A neutral selenium-site vacancy (VSe) (site 1 of 2) in γ-gallium selenide (R3m) (28-atom cell) was studied in PBE0@PBE, where its computed widest gap in the density of states around E_F equals 1.671 eV and its computed HOMO-LUMO energy gap ΔE_HL equals 1.671 eV. When undoped GaSe (R3m) is measured, the band gap is 2.1 eV (Photoluminescence).
A neutral thorium-site vacancy (VTh) in ThTe2I2 (C2/m) (30-atom cell) was studied in r2SCAN+D3(BJ), where its computed widest gap in the density of states around E_F equals 0.976 eV and its computed HOMO-LUMO energy gap ΔE_HL equals 0.175 eV.
Within RPBE, sulvanite-type copper tantalum sulfide (P-43m) is found to have a computed widest gap in the density of states around E_F of 1.981 eV and a computed HOMO-LUMO energy gap ΔE_HL of 1.981 eV. In experiments on it, the band gap is 2.83 eV (powder, optical spectroscopy).
Within DFT-LDA, a neutral oxygen-site vacancy (VO) in CaCl2-type germanium dioxide (under -1% of biaxial strain in the (100) plane, 24-atom cell) is found to have a computed widest gap in the density of states around E_F of 1.531 eV and a computed HOMO-LUMO energy gap ΔE_HL of 1.531 eV. As measured, undoped GeO2 (rutile, P42/mnm) has a band gap of 4.68 eV.
A neutral silicon-on-titanium antisite defect (SiTi) in TiSi2O6 (C222) (36-atom cell) was studied in DFT (PBE), where its computed widest gap in the density of states around E_F equals 4.043 eV and its computed HOMO-LUMO energy gap ΔE_HL equals 4.043 eV.
Within HSE06 hybrid DFT, CuPt-ordered InAlP2 (R3m) (under -2.4% of biaxial strain in the (0001) plane ({111} on the underlying cubic axes)) is found to have a computed widest gap in the density of states around E_F of 1.786 eV and a computed HOMO-LUMO energy gap ΔE_HL of 1.786 eV. Experimentally, In0.5Al0.5P (zincblende random alloy, F-43m) has a smallest direct gap of 2.6 eV (film, low-temperature optical absorption).
MnBi2Te4 (R-3m) was studied in DFT-LDA, where its computed widest gap in the density of states around E_F equals 0.398 eV and its computed HOMO-LUMO energy gap ΔE_HL equals 0.398 eV. In the lab, it shows a band gap of 0.17 eV (single crystal, 30 K, infrared interband onset).
Within HSE06@PBE, In2Ga2Se3Te (P3m1) is found to have a computed widest gap in the density of states around E_F of 0.749 eV and a computed HOMO-LUMO energy gap ΔE_HL of 0.749 eV.
Hf substituting for La (site 1 of 3) in Cs3La3Si2I4 (Cc) (1 in 6) was studied in HSE06 hybrid DFT (remark: doubtful), where its computed widest gap in the density of states around E_F equals 0.649 eV.
Within r2SCAN meta-GGA, neutral interstitial fluorine (F_{i}) in RbNaH2O2 (Pm) (under +1% of biaxial strain in the (001) plane (on the ordered crystal's own axes), 36-atom cell) is found to have a computed widest gap in the density of states around E_F of 3.394 eV and a computed HOMO-LUMO energy gap ΔE_HL of 0.000 eV.
Within HSE06@PBE, HfSnSi2O8 (Cmm2) is found to have a computed widest gap in the density of states around E_F of 4.288 eV and a computed HOMO-LUMO energy gap ΔE_HL of 4.288 eV.
Within r2SCAN+D3(BJ), substitutional gallium on the tin site (GaSn) (site 2 of 2) in Zr2Sn2S7Se (P3m1) (1 in 6) is found to have a computed widest gap in the density of states around E_F of 0.812 eV and a computed HOMO-LUMO energy gap ΔE_HL of 0.000 eV.
Substitutional antimony on the platinum site (SbPt) (site 1 of 3) in a sheet of Pt4SSe7 (1 in 8) was studied in HSE06 hybrid DFT, where its computed widest gap in the density of states around E_F equals 1.123 eV, its computed HOMO-LUMO energy gap ΔE_HL equals 0.550 eV and its highest spin moment of any atom equals 0.111 μ_B.
Within DFT-LDA, CdTiPAs (R3m) (under +1% of biaxial strain in the (0001) plane (on the ordered crystal's own axes)) is found to have a computed widest gap in the density of states around E_F of 0.629 eV and a computed HOMO-LUMO energy gap ΔE_HL of 0.629 eV.
Substitutional hydrogen on the oxygen site (HO) in rutile titanium dioxide (1 in 16) was studied in r2SCAN+D3(BJ)-ATM, where its computed widest gap in the density of states around E_F equals 2.299 eV and its computed HOMO-LUMO energy gap ΔE_HL equals 0.000 eV. Experimentally, undoped TiO2 (rutile, P42/mnm) has a band gap of 3.05 eV (crystalline).
A neutral H interstitial in alpha-cristobalite SiO2 (P41212) (24-atom cell) was studied in DFT (PBE), where its computed widest gap in the density of states around E_F equals 3.832 eV and its computed HOMO-LUMO energy gap ΔE_HL equals 3.832 eV. As measured, undoped SiO2 (quartz, P3121) has a band gap of 9.0 eV (approximate).